Computed values

[DFT (PBE)] PbSe₂Sn(112̄0) surface [R3̄m], 6.4-Å-thick slab: work function Φ = 4.06 eV
[revPBE+D3] AgCuI₂ [P2₁/m], 2D sheet, 1L: formation energy from the elements = -0.22 eV/atom
[DFT (PBEsol)] SrSnMoO6 [P312], (11-20) surface, 10.7 Å film: surface energy σ = 0.84 J/m^2
[DFT (PBE)] magnesium oxide(001) surface [Pm3̄n], 9.4-Å-thick slab: electron affinity = 3.74 eV [measured: MgO (Fm-3m): electron affinity = 1 eV]
[HSE06@PBE] alpha-LiFeO2-type lithium indium oxide(001) surface, 4.8-Å-thick slab: calculated Eg^dir = 2.492 eV
[PW91] AlIn₅N₆ [P3m1], neutral N vacancy (VN) (site 5 of 6), relative to the pure elements, supercell of 36 atoms (remark: doubtful: it includes the strain energy of another functional's geometry): defect formation energy = 1.64 eV
[DFT (LDA)] AlAs₂Ga [P3m1]: calculated largest eigenvalue gap in the neighborhood of the Fermi level = 0.868 eV, calculated E_LUMO − E_HOMO = 0.868 eV
[DFT (PBE)] M'-type yttrium tantalate, N replacing O (NO) (3-fold site), doped with 12.5% nitrogen: unit-cell parameter a = 5.167 Å, unit-cell edge length b = 5.558 Å, length of lattice vector c = 5.352 Å, mean dopant–nearest-neighbour distance = 1.953 Å, ΔV/V (per-atom volumes) = 1.359 %
[DFT (PBEsol)] Ge₃N₈Sn₃ [Pm], Al replacing Ge (AlGe) (site 1 of 3), substitution level 1/6 (remark: doubtful): M_tot per cell = 0.249 μB, highest spin moment of any atom = 0.151 μB
[DFT (PBEsol)] zinc blende indium phosphide [F4̄3m], neutral native In interstitial (Inᵢ), 32-atom supercell, P-rich conditions: defect formation energy = 3.95 eV
[hybrid DFT (HSE06)] Al₅As₂P₃ [I4̄m2]: calculated largest eigenvalue gap in the neighborhood of the Fermi level = 2.197 eV, calculated E_LUMO − E_HOMO = 2.197 eV
[PET-MAD-S 1.6+D3(BJ) (machine-learned potential)] MoS₄Se₂W₂ [Cm]: min. optical phonon freq. at Γ (imag. as negative) = 103.0 cm^-1
[DFT (r2SCAN)] wurtzite GeSi, As replacing Ge (AsGe), substitution level 1/18: unit-cell parameter a = 3.911 Å, length of lattice vector c = 6.431 Å, ⟨d⟩ from the doped site to its 4 NNs = 2.436 Å, ΔV/V (per-atom volumes) = 0.101 %
[HSE06@PBE] SeTe₂Zn₃ [P3m1]: calculated Eg^dir = 1.413 eV
[HSE06@PBE] AlGa3O6 [Cm]: calculated bandgap energy = 4.48 eV [measured: Al0.5Ga1.5O3 (alloy, monoclinic beta, C2/m): band gap = 5.15 eV (film, XPS energy loss onset)]
[DFT (PBEsol)] HfO₄W(001) surface [P2₁/c], 10.2-Å-thick slab: electron affinity = 3.81 eV